Calculated properties

Within r2SCAN+rVV10, Ba3TeS2 (P-3m1) is found to have a bulk modulus of 41 GPa.

a (30-31)-oriented Cu3Sn surface (P63/mmc) was studied in r2SCAN+rVV10, where its surface energy equals 1.34 J/m².

Within DFT-r2SCAN, MgNb12PbSi4C6 (P-6) is found to have a volume of 14.6 Å³ per atom.

a (10-11)-oriented Li2BaSrP2 surface (P-3m1) was studied in DFT-r2SCAN (remark: may be polar), where its surface energy equals 0.90 J/m².

Within DFT-HSE06, Cu6PtO8 (C2/m) is found to have a net magnetic moment of 0.00 μB per atom.

HfZrAg2 (P4mm) was studied in DFT-r2SCAN, where its volume equals 19.6 Å³ per atom.

Within r2SCAN+rVV10, the (010) surface of Mg22SnTe24 (Amm2) is found to have a surface energy of 0.49 J/m².

Ta6PdTe (P21/m) was studied in DFT-r2SCAN, where its computed band gap equals 0.00 eV.

Within HSE06 with spin-orbit coupling where it matters, at 300 K, CdSiAs2 (Pna21) (carriers: holes) is found to have a density-of-states mass of the holes in HSE06 of 0.43 mₑ.

An interstitial Cu atom in Na2ZnTiS4 (I-4) was studied in DFT-r2SCAN, where its volume that one added Cu atom takes up equals -20.1 Å³ and its change of the cell's net moment with one Cu atom added equals 1 μB.

Within r2SCAN+rVV10, Ba3CuAg (C2/m) is found to have a volume of 41.0 Å³ per atom.

Within DFT-r2SCAN, Sr5Rh16O32 (P2/m) (remark: the magnetic order is undecided) is found to have a net magnetic moment of 0.08 μB per atom.

Within DFT-r2SCAN, Cr2CuB2 (I-4m2) is found to have a volume of 9.1 Å³ per atom.

Ca2Ti3O8 (C2/m) was studied in DFT-r2SCAN, where its formation energy equals -3.42 eV per atom.

Within DFT-r2SCAN, LiBaAl3N4 (I41/a) is found to have a net magnetic moment of 0.00 μB per atom.

An interstitial H atom in CdBe4Te5 (I-4) was studied in r2SCAN+rVV10, against HSE06's band edges, where its defect's donor level, below the conduction-band bottom equals 1.91 eV, its defect's acceptor level, above the valence-band top equals 0.94 eV, its defect's deepest level, from the nearer band edge equals 0.94 eV and its formation energy of interstitial H⁺ at the valence-band top equals 1.28 eV.

Within DFT-r2SCAN, Ba2RhTaO6 (Fm-3m) is found to have a density of 8.18 g/cm³, an energy above competing phases of 17 meV/atom and a cohesive energy of 6.19 eV/atom.

Hf2Ta2O9 (Ima2) was studied in DFT-r2SCAN, where its density equals 10.62 g/cm³, its energy above competing phases equals 29 meV/atom and its cohesive energy equals 7.56 eV/atom.

Within DFT-r2SCAN, a (131)-oriented CrB-type ZrPt surface is found to have a surface energy of 1.91 J/m².

K2Zn2ZrS5 (C2/m) was studied in DFT-r2SCAN, where its formation energy equals -1.40 eV per atom.

Within DFT-r2SCAN, a (101)-oriented orthorhombic perovskite sodium tantalate surface (Pnma) is found to have a surface energy of 1.10 J/m².

cadmium hydroxychloride (Cd(OH)Cl) (R3m) was studied in r2SCAN+rVV10, where its net magnetic moment equals 0.00 μB per atom.

Sr3YScO6 (R-3c) was studied in an estimate of Ce³⁺'s light (PBEsol ΔSCF and a learned potential's force constants, scaled to measurement), where its estimated energy of Ce³⁺'s 5d-4f emission equals 1.80 eV.

Within DFT-HSE06, HfSi3S8 (P21) is found to have a computed band gap of 2.35 eV.

Within r2SCAN+rVV10, HfRe2N6 (I41/amd) is found to have a net magnetic moment of 0.00 μB per atom.

Within r2SCAN+rVV10, a (100)-oriented SrCaN surface (F-43m) is found to have a work function of 2.52 eV.

Within DFT-HSE06, CdGa2Se4 (R3) is found to have a computed least direct gap of 2.39 eV and a computed band gap with spin-orbit coupling of 2.27 eV. Measurements on CdGa2Se4 (I-4) find a smallest direct gap of 2.43 eV (direct, optical absorption) and a band gap of 2.43 eV (single crystal, photoelectric measurements).

Within DFT-HSE06, NaLi2Cu3Zn2Al6S14 (C222) is found to have a computed band gap of 3.13 eV.

Within DFT-r2SCAN, Ba4PtCu3 (Amm2) is found to have a shear modulus of 11 GPa and a Young's modulus of 27 GPa.

RbBa7Hf8N16 (Amm2) was studied in DFT-r2SCAN, where its volume equals 18.0 Å³ per atom.

Within HSE06 with spin-orbit coupling, BaMg2Bi2 (P-3m1) is found to have a computed band gap of 0.42 eV.

Cd3GeTe4 (P-43m) was studied in DFT-r2SCAN, where its density equals 5.29 g/cm³, its energy above competing phases equals 104 meV/atom and its cohesive energy equals 2.36 eV/atom.